DFT results

With r2SCAN, we obtain for TaHfN2 (space group #187) (on the lattice of HfMoN2) a bulk resistivity at room temperature of 24.1 μΩ-cm.
Calculations on hexagonal close-packed osmium (-0.8% biaxial strain in the (0001) plane) with PBEsol yield a cell parameter a of 2.706 Å, a unit cell dimension c of 4.325 Å, a calculated density of 23.03 g/cm^3, an avg. NN distance r_NN of 2.668 Å, a shortest Os–neighbor distance in the first coordination shell of 2.668 Å and a longest center-to-vertex distance in the Os coordination polyhedron of 2.706 Å. As measured, unstrained Os (P63/mmc) has a density of 22.61 g/cm³ (wrought metal). As measured, unstrained Os (hcp, P63/mmc) has a = 2.735, c = 4.319 Å (293 K).
With LDA, we obtain for β-F2Pb a calculated band gap of 4.16 eV. When F2Pb (Fm-3m) is measured, the band gap is 5.0 eV (cubic).
With PBEsol, we obtain for 3R-copper aluminum dioxide a VRH shear modulus G of 82.57 GPa, a Hill Young's modulus E_H of 215.2 GPa, a second-order elastic constant C11 of 301.6 GPa, a second-order elastic constant C12 of 77.06 GPa, a second-order elastic constant C13 of 94.57 GPa and a second-order elastic constant C33 of 581.0 GPa.
With SevenNet-l3i5 (machine-learned potential), we obtain for Al4CuRu (space group #97) a ΔH_f of -0.41 eV per atom.
Calculations on galena (PbS) (space group Fm-3m) (+1.2% biaxial strain in the (001) plane) with PBEsol (remark: without LO-TO splitting) yield a highest-frequency Γ mode without LO–TO splitting of 74 1/cm. In the lab, unstrained PbS (Fm-3m) shows a highest zone-centre phonon of 65 cm⁻¹ (at 300 K).
With vdW-DF-cx, we obtain for HfNiGe (space group F-43m) a second-order elastic constant C44 of 76.54 GPa, a Poisson's ratio (Hill) of 0.270, an aggregate compressional wave velocity V_P of 4.859 km/s, a speed of sound (shear waves, polycrystal) of 2.726 km/s and a Θ_D (elastic) of 355.2 K.
With PBEsol+D3(BJ), we obtain for beta-CdH2O2 (remark: doubtful) a hole effective mass m_h* harmonically averaged over directions of 1.115 mₑ.